In4AlP4As (Cm) was studied in r²SCAN, where its calculated band-gap energy equals 1.22 eV.

Within r2SCAN+D3(BJ), a sheet of Hf2SnS6 (C2/m) (2 layers) is found to have a calculated band-gap energy of 1.36 eV.

A freestanding sheet of Ge2SSe (P2_1/m) (2 layers) was studied in rev-vdW-DF2, where its calculated band-gap energy equals 1.17 eV. Experiment gives bulk Ge2SSe (alloy, Pnma) a band gap of 1.28 eV (optical absorption).

Within LDA, K2NaCl3 (110) (I4/mmm) (9.3 Å film) is found to have a calculated band-gap energy of 4.56 eV.

Pb2ZrTiO6 (P4mm) was studied in r2SCAN0, where its calculated band-gap energy equals 4.74 eV.

Within PBE, a (100) film of SnSi (about 11 Å thick) is found to have a calculated band-gap energy of 0.00 eV.

A freestanding sheet of Bi2PV3C6 was studied in HSEsol, where its calculated band-gap energy equals 0.89 eV.

HfVSe4 (001) (P2_1/c) (11.9 Å film) was studied in HSE06, where its calculated band-gap energy equals 0.00 eV.

Within HSE06, Si3Sn2Ge (Cm) is found to have a calculated band-gap energy of 0.75 eV.

A freestanding sheet of InAlSe2Te (Cm) (2 layers) was studied in LDA, where its calculated band-gap energy equals 0.00 eV.

HfZrO4 (010) (Pc) (5.2 Å film) was studied in HSE06 (remark: doubtful: the cells may differ in a second way, such as a distortion that only some of them made, so their differences needn't come from the stated change), where its calculated band-gap energy equals 5.49 eV.

Within BLYP, In2AlPAs2 (010) (Imm2) (18.7 Å film) is found to have a calculated band-gap energy of 0.81 eV.

Within HSE06@PBE, a freestanding sheet of beta-GaS (P6_3/mmc) (3 layers) is found to have a calculated band-gap energy of 2.58 eV. When GaS (2H hexagonal, P63/mmc) is measured, the band gap is 2.7 eV (few layers, 5 layers, spectroscopic imaging ellipsometry).

Mg3ZnGe2Si2N8 (P1) was studied in PBEsol+D3, where its calculated band-gap energy equals 2.89 eV.

B2PSb (11-20) (P3m1) (6.9 Å film) was studied in HSE03, where its calculated band-gap energy equals 1.00 eV.

CdZn2Te2Se (P3m1) was studied in TASK, where its calculated band-gap energy equals 1.38 eV.

Within AM05, Ge3Si (P-4m2) is found to have a calculated band-gap energy of 0.39 eV.

Within HSE06@PBE, GaPO4 (100) (I-4) (4.9 Å film) is found to have a calculated band-gap energy of 4.88 eV. As measured, bulk GaPO4 (P3121) has a band gap of 7.1 eV.

Cs2Se3 (100) (Cmc2_1) (12.2 Å film) was studied in PW91, where its calculated band-gap energy equals 0.90 eV.

Within vdW-DF-cx, a freestanding sheet of vulcanite (CuTe) (Pmmn) (3 layers) is found to have a calculated band-gap energy of 0.00 eV.

Within WC, Tl2InSbS4 (I-42m) is found to have a calculated band-gap energy of 0.82 eV.

Within HSE06, a freestanding sheet of InSb3Se2Te4 (Pm) (1 layer) is found to have a calculated band-gap energy of 0.68 eV.

Within PBE, Cs2SnBr2I4 (Imm2) is found to have a calculated band-gap energy of 0.51 eV. In experiments on Cs2SnBr2I4 (alloy, Fm-3m), the band gap is 1.4 eV (film, from diffuse reflectance spectra).

The (111) surface of Au3Cu (Pm-3m) (4.6 Å film) was studied in WC, where its calculated band-gap energy equals 0.00 eV. In experiments on bulk Au3Cu (ordered L1_2, Pm-3m), the band gap is 0 eV (metallic, no gap).

Within HSE06+D3(BJ), Al5GaP6 (P31m) is found to have a calculated band-gap energy of 2.49 eV.

Within PBEsol, antifluorite Mg2Si (110) (4.5 Å film) is found to have a calculated band-gap energy of 0.53 eV. In experiments on bulk Mg2Si (Fm-3m), the band gap is 0.78 eV (0 K).

Within BLYP, MoRu (11-20) (P-6m2) (9.6 Å film) is found to have a calculated band-gap energy of 0.00 eV. Experimentally, bulk Mo0.5Ru0.5 (alloy) has a band gap of 0 eV (a metal, no gap).

B2 SiCo was studied in WC, where its calculated band-gap energy equals 0.00 eV.

Within HSE06@PBE, BN (P-6m2) is found to have a calculated band-gap energy of 5.64 eV. In the lab, it shows an optical gap of 6.04 eV (deep-UV cryogenic micro-photoluminescence of the exciton).

InN (F-43m) was studied in HSE06, where its calculated band-gap energy equals 0.48 eV. In the lab, InN (F-43m) shows a band gap of 0.61 eV (zincblende, direct).

Within PBEsol, a (100)-oriented film of TaWGe2Si2 (about 8 Å thick (on the ordered crystal's own axes)) is found to have a calculated band-gap energy of 0.00 eV.

Within HSE06@PBE, MgZnSSe (11-20) (R3m) (6.0 Å film) is found to have a calculated band-gap energy of 3.52 eV.